DFT results

Calculations on Al2GaP3 (#156) with GW (G₀W₀@PBE) yield a calculated E_g of 2.17 eV. Calculations on a two-dimensional crystal of Sn3GeS4 with HSE06@PBE yield a calculated E_g of 1.67 eV. Calculations on Ga3AlP3As (Cm) (+3% biaxial strain in the (001) plane) with HSE06@PBE yield a calculated E_g of 1.67 eV. With DFT (PBE), we obtain for WMo2N3 (Cm) a calculated E_g of 0.00 eV. Calculations on Li5TiNAs2 (P4/mmm) with TPSS yield a calculated E_g of 0.00 eV. Calculations on AlB3N3P (Imm2) (at 4.5 GPa) with HSE06@PBE yield a calculated E_g of 1.65 eV. Calculations on Ta3Hf4TiSi8 (Pmm2) with DFT (PBE) yield a calculated E_g of 0.00 eV. Calculations on NbTa4C5 (#166) (uniaxially strained by -2% along [0001]) with LDA (VWN) yield a calculated E_g of 0.00 eV. With HSE06@PBE, we obtain for Cs2YAgCl6 (P4/mmm) (P4/mmm order with 67% unlike pairs) a calculated E_g of 4.12 eV. In the lab, unstrained Ge2SSe (alloy, Pnma) shows a band gap of 1.38 eV (polarised absorption and photoreflectance). With GW (G₀W₀@PBE), we obtain for Ge2SSe (#31) (uniaxial [100] strain of -1.5%, laterally clamped) a calculated E_g of 0.88 eV. With HSE06 hybrid DFT, we obtain for TiSnPb2O6 (#6) a calculated E_g of 3.13 eV. With DFT-LDA, we obtain for LiSbF4 (lithium tetrafluoroantimonate(III)) (#166) a calculated E_g of 3.47 eV. With r²SCAN0+D4, we obtain for Ga4Al2P5As (Pmm2) a calculated E_g of 2.94 eV. Calculations on TiHfPb2O6 (#123) (cell parameters taken from Pb2HfZrO6) with DFT (PBEsol) yield a calculated E_g of 1.49 eV. With mBJ, we obtain for TiBi2PbO6 (#155) (at 6 gigapascals) a calculated E_g of 1.57 eV. Calculations on WGeSi (#8) (uniaxially strained by +0.8% along [001]) with DFT (PBE) yield a calculated E_g of 0.00 eV.